{"formula": "Cs₃AgH₄", "sg": "Imm2", "xc": "N12-SX", "remark": "doubtful", "harmonic mean of the directional hole effective masses [mₑ]": 1.188}
{"formula": "Si3C2Sn", "sg": "P3m1", "case": "-0.75% biaxial strain in the (0001) plane", "xc": "r²SCAN", "mean atomic volume [Å³/atom]": 15.1}
{"formula": "C₄H₃BrN₂", "sg": "P2₁/c", "case": "at 2 GPa", "xc": "HSE06+D3(BJ)", "calculated minimum direct energy gap [eV]": 4.412}
{"formula": "Li₉NS₃", "sg": "Pm3̄m", "xc": "HSEsol", "calculated bandgap [eV]": 3.41}
{"formula": "CuIn4ScO8", "sg": "F-43m", "case": "on the lattice of CuIn4AlO8", "xc": "BEEF-vdW", "remark": "doubtful: the average over energy may be far from the value at the Fermi level itself, and can even change the other way", "electronic density of states near the Fermi level (within about 0.4 eV) [states/eV per atom]": 0.494}
{"formula": "TaCo₆Ti₅", "sg": "Cmmm", "case": "at 10 GPa", "xc": "DFT-LDA", "remark": "doubtful", "magnetic moment per atom [μB per atom]": 0.00}
{"formula": "Ge₄Sn₂Te₃Se₃", "sg": "C2/m", "xc": "BEEF-vdW", "remark": "doubtful", "CBM effective mass [mₑ]": 0.12}
{"formula": "WTiS2Se2", "sg": "P3m1", "xc": "DFT-LDA", "electronic density of states near the Fermi level (within about 0.2 eV) [states/eV per atom]": 0.269}
{"formula": "LiFeBr₂I₂", "sg": "C2", "case": "(001)-plane biaxial strain: +1.5%, cell clamped out of plane", "xc": "rSCAN", "largest on-site spin moment [μB]": 3.718}
{"formula": "SrTiSb₂", "sg": "R3̄m", "xc": "r²SCAN", "a-axis lattice constant [Å]": 4.191, "lattice parameter c [Å]": 22.44, "ρ [g/cm³]": 5.531, "nearest-neighbor distance averaged over all atoms [Å]": 2.960}
{"formula": "NbMoCu₃Al₃", "sg": "Pmm2", "case": "uniaxial strain ε = +2.4% along [001]", "xc": "HSE", "calculated bandgap [eV]": 0.00}
{"formula": "YCuS2", "sg": "C2/m", "xc": "HSE12s", "mean atomic volume [Å³/atom]": 21.0, "expt.": "YCuS2 (Pnma): volume 21.06 Å³/atom (diffraction)"}
{"formula": "Ag₄Sn", "sg": "R3̄m", "xc": "BEEF-vdW", "electronic density of states near the Fermi level (within about 0.2 eV) [states/eV per atom]": 0.286}
{"formula": "ordered Sn₀.₃Ge₀.₄Si₀.₃", "sg": "Imm2", "case": "(001) plane strained biaxially by +0.75%", "xc": "HSE", "longest Si–X distance (X = first-shell neighbor) [Å]": 2.588, "strain component in the direction normal to (001) [%]": -0.567}
{"formula": "Au₈Zn₂Al", "sg": "C2/m", "xc": "GGA-PBEsol", "mean atomic volume [Å³/atom]": 16.2}
{"formula": "ordered Mg₀.₅Hg₀.₂₅Cd₀.₂₅Se", "sg": "P31m", "xc": "PET-OMat-S+D3(BJ) (machine-learned potential)", "mean atomic volume [Å³/atom]": 27.5}
{"formula": "MnCu2TeO6", "sg": "R3", "xc": "GGA-PBEsol", "electronic density of states near the Fermi level (within about 0.2 eV) [states/eV per atom]": 0.541, "spin polarization near the Fermi level [%]": 41.29, "largest on-site spin moment [μB]": 2.640}
{"formula": "Fe₅Si", "sg": "P6̄2m", "xc": "GGA-PBEsol", "calculated bandgap [eV]": 0.00}
{"formula": "Ba₂Ag₂S₂Se", "sg": "C2/m", "xc": "OFR2", "calculated minimum direct energy gap [eV]": 1.294}
{"formula": "BaTaP₂", "sg": "R3̄m", "xc": "RPA@r2SCAN", "ΔHf [eV atom⁻¹]": -0.86}
{"formula": "W₃CrB₄", "sg": "Imm2", "case": "uniaxial strain ε = -0.75% along [100]", "xc": "MS-B86bl", "electronic density of states near the Fermi level (within about 0.2 eV) [states/eV per atom]": 0.394}
{"formula": "C₁₀H₈FNO₂S", "sg": "P1̄", "xc": "rVV10", "mean atomic volume [Å³/atom]": 10.2, "expt.": "volume 10.51 Å³/atom (113 K, diffraction)"}
{"formula": "Mg₂SnO₄", "sg": "C2/m", "case": "uniaxial strain ε = +0.75% along [100]", "xc": "PET-OMat-S (machine-learned potential)", "energy difference ΔE with respect to the unstrained lattice [meV atom⁻¹]": 0.296, "axial stress under uniaxial loading (tensile positive) [GPa]": 0.976}
{"formula": "VAsO5", "sg": "P4/nmm", "case": "on the lattice of VPO5", "xc": "TASK", "threshold energy for strong absorption (10 per micrometer) [eV]": 3.718, "optical reflectivity at a wavelength of 589 nm [%]": 13.06, "refractive index at 589 nm": 2.132, "589 nm extinction coefficient": 0.000, "refractive index at 193 nm": 2.717, "193 nm extinction coefficient": 0.795}